Calculated properties

Q: What does HSE06 give for ordered Cd0.6Zn0.4Te (space group Cm)?
A: The computed bandgap energy is 1.70 eV.
Measurements on Cd0.6Zn0.4Te (alloy, F-43m) find a band gap of 1.84 eV (film, 4.5 K, exciton photoluminescence plus binding energy).

Q: What does HSE06 give for a (110) film of InPdPtY (about 12 Å thick, with Ga for the outermost In)?
A: The computed bandgap energy is 0.00 eV.

Task: estimate the r²SCAN result for ordered Ru2Si2.25Ge0.75 (space group C2) (remark: doubtful: the cells may differ in a second way, such as a distortion that only some of them made, so their differences needn't come from the stated change).
Answer: computed bandgap energy 0.51 eV

Q: What does PBEsol give for BaPdS2 (space group Cmcm)?
A: The computed bandgap energy is 0.17 eV.